Calculated properties

At the r²SCAN level, a KU2P3O14(011) slab (Pbcn) shows a VBM depth below vacuum of 7.26 eV.
At the r²SCAN level, the (10-11) surface of skutterudite Sn3Ir2Te3 (R-3) shows a VBM depth below vacuum of 4.96 eV.
According to r2SCAN+rVV10, the (110) surface of In11S16 (P-4m2) has a VBM depth below vacuum of 5.97 eV.
According to r2SCAN+rVV10, an AuPS4(110) slab (P-1) has a VBM depth below vacuum of 6.04 eV.
According to r²SCAN, a dolomite-type BaSn(BO3)2(10-14) slab has a VBM depth below vacuum of 6.01 eV.
At the r2SCAN+rVV10 level, the (121) surface of YAlO3 (Pnma) shows a VBM depth below vacuum of 6.70 eV.
According to r2SCAN+rVV10, an Y2MoO3(SeO3)3(001) slab (P-1) has a VBM depth below vacuum of 7.37 eV.
According to r²SCAN, a NiTaO4(100) slab (I4_1md) has a VBM depth below vacuum of 7.44 eV.
According to r2SCAN+U, a 4H-strontium manganese trioxide(10-10) slab (P6_3/mmc) has a VBM depth below vacuum of 4.79 eV.
According to r²SCAN, an orthorhombic zinc silicon nitride(110) slab has a VBM depth below vacuum of 5.03 eV.
At the r²SCAN level, a Ca4Nb2O9(0001) slab (P-3c1) shows a VBM depth below vacuum of 3.97 eV.
According to r²SCAN, a BaCu2S2(210) slab (Pnma) has a VBM depth below vacuum of 3.83 eV.
According to r2SCAN+U, the (131) surface of Na2Ni3O6 (C2/m) has a VBM depth below vacuum of 5.39 eV.
According to r2SCAN+rVV10, the (44-1) surface of H3O2 (C2/c) has a VBM depth below vacuum of 6.66 eV.
According to r2SCAN+rVV10, an indium(II) telluride-I(110) slab has a VBM depth below vacuum of 4.23 eV.
According to r²SCAN, a CsCuHfSe3(010) slab (Cmcm) has a VBM depth below vacuum of 1.45 eV.
At the r²SCAN level, a Ca3MoO6(21-34) slab (R-3) shows a VBM depth below vacuum of 4.58 eV.
At the r²SCAN level, the (100) surface of kyawthuite (bismuth antimonate) shows a VBM depth below vacuum of 5.63 eV.
At the r2SCAN+U level, a TlFeMo2O8(0001) slab (P-3) shows a VBM depth below vacuum of 7.32 eV.
According to r²SCAN, a CaHgZn2O4(110) slab (I-42m) has a VBM depth below vacuum of 5.50 eV.
According to r²SCAN, a CuCdAlS3(110) slab (C222_1) has a VBM depth below vacuum of 5.33 eV.
At the r2SCAN+U level, the (110) surface of Ba3CrO6 (Cmc21) (no spin) shows a VBM depth below vacuum of 3.83 eV.
At the r2SCAN+rVV10 level, the (001) surface of Rb2WO4 (dirubidium tungstate) (C2/m) shows a VBM depth below vacuum of 6.66 eV.
According to r2SCAN+rVV10, the (102) surface of HgGa2GeAs4 (I-42m) has a VBM depth below vacuum of 5.10 eV.
According to r2SCAN+rVV10, a chalcopyrite Ga2AsP(110) slab (I-42d) has a VBM depth below vacuum of 5.36 eV.
At the r²SCAN level, a ZB gallium monoarsenide(110) slab shows a VBM depth below vacuum of 5.15 eV. Measurements on the (110) surface of GaAs (F-43m) find an ionisation energy of 5.56 eV ((110) face).
At the r2SCAN+rVV10 level, a CaSn2P2(0001) slab (P6_3/mmc) shows a VBM depth below vacuum of 4.61 eV.
According to r2SCAN+rVV10, a cubic double perovskite strontium aluminum niobate(311) slab has a VBM depth below vacuum of 5.16 eV.
At the r2SCAN+rVV10 level, the (110) surface of La3GaSe6 (Cmc21) shows a VBM depth below vacuum of 4.96 eV.
According to r²SCAN, a Cs3GeTe3(11-1) slab (C2/c) has a VBM depth below vacuum of 3.47 eV.
At the r²SCAN level, the (101) surface of InO (indium(II) oxide) (I4/mmm) shows a VBM depth below vacuum of 5.29 eV.
According to r²SCAN, a La3YO6(111) slab (Ia-3) has a VBM depth below vacuum of 4.93 eV.